According to r²SCAN+SOC, Hf₄Zr₄Mo₃WIr₄ (P-43m) (+3% biaxial strain in the (001) plane, other dimensions held) has an average DOS within approximately ±0.4 eV of the Fermi level of 0.822 states/eV per atom, a strain-induced change in total energy of 42.30 meV/atom and an average in-plane normal stress (+ tensile, − compressive) of 11.88 GPa.
According to PBEsol+SOC, CrIr₂Ni₉ (P4/mmm) has an average DOS within approximately ±0.4 eV of the Fermi level of 1.654 states/eV per atom, a maximum atom-resolved spin moment of 2.249 μ_B and a highest atom-resolved orbital moment m_L in absolute value of 0.012 μ_B.
At the DFT (PBEsol) level, Sc₄CSeS₂ (P-1) (+2.4% biaxial strain in the (001) plane, other dimensions held) shows an average DOS within approximately ±0.4 eV of the Fermi level of 0.347 states/eV per atom, a strain-induced change in total energy of 15.08 meV/atom and an average in-plane normal stress (+ tensile, − compressive) of 5.750 GPa.
According to BEEF-vdW, V₁₀MnCuSi₄ (I-42m) has an average DOS within approximately ±0.4 eV of the Fermi level of 0.790 states/eV per atom.
At the r2SCAN meta-GGA level, Ru2SiGe (P-3m1) shows an average DOS within approximately ±0.4 eV of the Fermi level of 0.211 states/eV per atom.
According to WC, SrRh₆Sn₃P (P-6m2) has an average DOS within approximately ±0.4 eV of the Fermi level of 0.458 states/eV per atom.
According to OFR2, V₂IrCo (R-3m) (remark: not the ground state; doubtful) has an average DOS within approximately ±0.4 eV of the Fermi level of 1.488 states/eV per atom and a maximum atom-resolved spin moment of 1.485 μ_B.
According to TASK, InCuO (P2₁/m) has an average DOS within approximately ±0.4 eV of the Fermi level of 0.077 states/eV per atom.
According to r2SCAN meta-GGA, Ta₇Ni₆ (R-3m) has an average DOS within approximately ±0.4 eV of the Fermi level of 0.895 states/eV per atom.
According to HSE06 hybrid DFT, Zr2Ti2Ru3N7 (R3m) (-0.5% biaxial strain in the (0001) plane) has an average DOS within approximately ±0.4 eV of the Fermi level of 0.122 states/eV per atom, a strain-induced change in total energy of 1.107 meV/atom and an average in-plane normal stress (+ tensile, − compressive) of -3.326 GPa.
According to r²SCAN+D3(BJ), Hf₂V₂SSe₇ (P3m1) has an average DOS within approximately ±0.4 eV of the Fermi level of 0.233 states/eV per atom, a spin polarization near the Fermi level of 43.36 % and a maximum atom-resolved spin moment of 1.282 μ_B.
According to HISS, CoPdAu₂In (P3m1) (+2% uniaxial strain along [0001], other dimensions held) has an average DOS within approximately ±0.4 eV of the Fermi level of 0.330 states/eV per atom, a maximum atom-resolved spin moment of 2.060 μ_B, a strain-induced change in total energy of 4.418 meV/atom and an axial stress under uniaxial loading (tensile positive) of 3.381 GPa.
At the HSE12 level, Mn₃Sn₂ (Pnma) (-0.75% biaxial strain in the (001) plane) shows an average DOS within approximately ±0.4 eV of the Fermi level of 0.281 states/eV per atom, a spin polarization near the Fermi level of -2.13 % and a maximum atom-resolved spin moment of 4.438 μ_B. Measurements on unstrained Mn3Sn2 (Pnma) find an ordered moment of 3 μB (powder, for Mn, neutron diffraction at low temperature).
According to DFT-LDA, Ir₈Ni₃ (C2/m) (at 2.5 GPa) has an average DOS within approximately ±0.4 eV of the Fermi level of 1.190 states/eV per atom.
According to r2SCAN meta-GGA, Ag₁₂In₃Au (Fmm2) (remark: doubtful: the average over energy may be far from the value at the Fermi level itself, and can even change the other way) has an average DOS within approximately ±0.4 eV of the Fermi level of 0.277 states/eV per atom.
According to N12, UAu2B2C (I4/mmm) has an average DOS within approximately ±0.4 eV of the Fermi level of 0.977 states/eV per atom and a maximum atom-resolved spin moment of 2.284 μ_B.
At the DFT (PBEsol) level, MnFe6Ga6 (Immm) shows an average DOS within approximately ±0.4 eV of the Fermi level of 0.537 states/eV per atom, a spin polarization near the Fermi level of -34.07 % and a maximum atom-resolved spin moment of 3.445 μ_B.
At the HSE06 hybrid DFT level, Hf₄NiSb (P4/mcc) shows an average DOS within approximately ±0.4 eV of the Fermi level of 0.667 states/eV per atom.
At the WC level, Sc5MnPd4 (P4/mmm) (spins ferromagnetic) shows an average DOS within approximately ±0.4 eV of the Fermi level of 0.798 states/eV per atom and a spin polarization near the Fermi level of -26.11 %.
According to HSE06 hybrid DFT, YFeCd₅ (P4/mmm) (-0.8% biaxial strain in the (110) plane) (remark: not the ground state) has an average DOS within approximately ±0.4 eV of the Fermi level of 0.447 states/eV per atom and a maximum atom-resolved spin moment of 3.132 μ_B.
At the r2SCAN meta-GGA level, BaO6 (C2/c) (+3.6% shear strain between [001] and [010]) shows an average DOS within approximately ±0.4 eV of the Fermi level of 0.620 states/eV per atom, a strain-induced change in total energy of 1.392 meV/atom and a shear stress component of 0.755 GPa.
At the HISS level, HfRhPb (Pnma) shows an average DOS within approximately ±0.4 eV of the Fermi level of 0.427 states/eV per atom.
At the TM level, Ir₃Fe₃Pd (Cmcm) (at 6 GPa) shows an average DOS within approximately ±0.4 eV of the Fermi level of 0.995 states/eV per atom and a maximum atom-resolved spin moment of 2.693 μ_B.
At the DFT (PBEsol) level, MoMnAs (P4/nmm) (+3% uniaxial strain along [100], other dimensions held) shows an average DOS within approximately ±0.4 eV of the Fermi level of 0.724 states/eV per atom, a maximum atom-resolved spin moment of 2.988 μ_B, a strain-induced change in total energy of 6.246 meV/atom and an axial stress under uniaxial loading (tensile positive) of 4.519 GPa.
At the HSE06 hybrid DFT level, Ba₄Sn₃Ge₉ (Cm) shows an average DOS within approximately ±0.4 eV of the Fermi level of 0.348 states/eV per atom.
At the r²SCAN+D3(BJ) level, W₃ZrS₇Te (P3m1) (+1.6% biaxial strain in the (0001) plane, other dimensions held) shows an average DOS within approximately ±0.4 eV of the Fermi level of 0.168 states/eV per atom, a strain-induced change in total energy of 7.726 meV/atom and an average in-plane normal stress (+ tensile, − compressive) of 3.857 GPa.
At the r²SCAN+rVV10 level, V2Sn3S2Se8 (P3m1) shows an average DOS within approximately ±0.4 eV of the Fermi level of 0.360 states/eV per atom, a spin polarization near the Fermi level of 72.37 % and a maximum atom-resolved spin moment of 1.516 μ_B.
At the GAM level, TiMoCo₆ (P4/mmm) (P4/mmm order with 67% unlike pairs) shows an average DOS within approximately ±0.4 eV of the Fermi level of 1.205 states/eV per atom.
According to HSE06 hybrid DFT, NbMoSe₄ (P-3m1) has an average DOS within approximately ±0.4 eV of the Fermi level of 0.308 states/eV per atom.
At the r2SCAN meta-GGA level, uranium dodecaboride (Fm-3m) shows an average DOS within approximately ±0.4 eV of the Fermi level of 0.267 states/eV per atom.
At the HSE06+D3(BJ) level, NbSnS₄ (Pmmn) shows an average DOS within approximately ±0.4 eV of the Fermi level of 0.265 states/eV per atom.
According to DFT (PBEsol), Sr3Cu2Fe2O5S2 (I4/mmm) has an average DOS within approximately ±0.4 eV of the Fermi level of 0.326 states/eV per atom, a spin polarization near the Fermi level of -28.26 % and a maximum atom-resolved spin moment of 3.024 μ_B.